| Compound | Space group | System | Theory | Remark | Result | observed |
|---|---|---|---|---|---|---|
| NiAs-type PtPb | - | - | Eliashberg theory (on r²SCAN's linear response, with PBEsol's spin-orbit correction) | - | Sommerfeld coefficient γ (r2SCAN, SOC-corrected where applicable) 4.06 mJ/(mol K²); T_c (anisotropic Eliashberg, r2SCAN, any SOC correction included) 3.0 K; electron-phonon coupling constant λ 0.75; T_c (isotropic Migdal–Eliashberg) 2.6 K; spread of the SC gap Δ(k) over the FS (r2SCAN, incl. any SOC correction) 64 %; r2SCAN London penetration depth λ_L in the clean limit, including any SOC correction 41 nm | - |
| Sc4SiSe3 | I4/mmm | - | isotropic Eliashberg theory in r²SCAN | - | isotropic Eliashberg T_c (r2SCAN, SOC-corrected where applicable) 0.0 K | - |
| Cu2GaAlSe2S2 | C2 | - | DFT-r2SCAN | with a line 97% as strong at 400 cm⁻¹ | wavenumber of the strongest IR band 417 cm-1 | - |
| HfZrCu2Ga2 | P-6m2 | - | anisotropic Eliashberg theory in PBEsol | - | T_c (aniso. Eliashberg) 0.0 K | - |
| CdI2-type SiS2 | - | - | DFT-HSE06 | - | calculated bandgap energy 2.2 eV | - |
| Nd5AsTe4 | R-3m | - | r²SCAN+rVV10, with independent particles | - | extinction coefficient κ of the film at a wavelength of 193 nm 2.18; film refractive index at 193 nm 1.79; absorber thickness for OD = 3 at λ = 193 nm 49 nm | - |
| chekhovichite (Bi2Te3O8(TeO3)) | - | - | r²SCAN+rVV10 | - | average volume per atom 15 Å3/atom | volume = 15.40 Å³/atom (diffraction) |
| Fe3Zn5 | P4/mmm | - | phonons alone in PBEsol, with the spins held in order, at 300 K | - | intrinsic (phonon-limited) resistivity ρ at 300 K 14.84 μΩ cm; phonon-limited electron mean free path at 300 K 11.8 nm | - |
| RbNaCrO4 | P31c | - | DFT-HSE06 | - | calculated E_g^dir 4.68 eV | - |
| Sc2MoO6 | P321 | - | DFT-r2SCAN | - | shear elastic modulus 71 GPa; elastic modulus 186 GPa | - |
| Cd3BeTe4 | P-43m | (100) surface plane | r²SCAN+rVV10 | - | surface energy γ 0.5 J/m^2 | - |
| Sn3MoO6 | C2/c | - | r²SCAN+rVV10 | - | ΔH_f -1.7 eV atom⁻¹ | - |
| double perovskite Sr2CaTeO6 | - | - | r²SCANh | - | calculated bandgap energy 5.4 eV | band gap = 3.75 eV (monoclinic double perovskite, ceramic, UV-vis diffuse reflectance) |
| Pr3SnN | Pm-3m | - | r²SCAN+rVV10 | - | ΔH_f -1.1 eV atom⁻¹ | - |
| Sc4V2O9 | P-3c1 | - | r²SCAN+U | - | average volume per atom 11 Å3/atom | - |
| Fe2WO6 | P4_2/mnm | temperature: 300 | r²SCAN+U | - | four-phonon scattering fraction for heat-carrying modes at 300 K from the Boltzmann transport equation with r2SCAN+U 10.3 %; phonon mean free path at 50% cumulative lattice thermal conductivity at 300 K (BTE, r2SCAN+U) 33.0 nm | - |
| η-Ti4Zn2N | - | - | DFT-r2SCAN | - | magnetization M 0.0 μB/atom | - |
| Zr4Ga2S | Pbam | - | DFT-r2SCAN | - | mass per unit volume 6.13 g/cm3; energy relative to the most stable decomposition products 233 meV/atom; cohesive energy of the solid 5.23 eV atom⁻¹; DOS at the Fermi level 0.72 per eV per atom | - |
| Li7W5O16 | P1 | - | r²SCAN+U+rVV10 | - | shear elastic modulus 48 GPa; elastic modulus 122 GPa | - |
| NaZnSb2 | Pmmn | - | r²SCAN+rVV10, with independent particles | - | extinction coefficient κ of the film at a wavelength of 193 nm 1.93; film refractive index at 193 nm 0.76 | - |
| Pd16B3 | C2/c | - | DFT-r2SCAN | - | bulk modulus B 173 GPa | - |
| CdBeTe2 | Pna2_1 | - | HSE06 with spin-orbit coupling | - | n-region electron density-of-states mass m_de 0.93 m_e; calculated offset of the lowest direct gap above the band gap 0.00 eV | - |
| Fe4CoAl | P4/mmm | - | DFT-r2SCAN | - | imaginary part of the interband dielectric function averaged over 800–2500 nm 35.9; volume-normalized absorption cross-section of a small spherical particle in water, averaged over λ = 700–1350 nm 5.4 μm² per μm³; volume-normalized absorption cross-section of a small spherical particle in water, averaged over λ = 400–700 nm 15.3 μm² per μm³ | - |
| ferroelectric orthorhombic HfO2 | - | gap: G0W0, wavelength: 532, thickness: 500 | DFT-r2SCAN | - | calculated Kane parameter E_p for the transition across the lowest direct bandgap 0.01 eV | - |